| formula | space group | functional | remark | result | expt. |
|---|---|---|---|---|---|
| L10 AuAg | - | GGA-PBE | - | Voigt–Reuss–Hill shear modulus 27.23 GPa; E_VRH 75.68 GPa; directionally averaged bare plasma frequency 8.397 eV; free-carrier plasma energy in the ab plane 8.525 eV; Drude ħω_p (c-axis component) 8.134 eV; direction-averaged ρλ 9.276 10⁻¹⁶ Ω m² | Au0.5Ag0.5 (alloy, Fm-3m): plasma energy = 9.02 eV (film, Drude term of a Drude plus two-critical-point model) |
| trigonal Zr₂Pt₂SSe₇ | P3m1 | MACE-MPA-0 (machine-learned potential) | doubtful: it includes the strain energy of another functional's geometry | E_f -0.86 eV atom⁻¹ | - |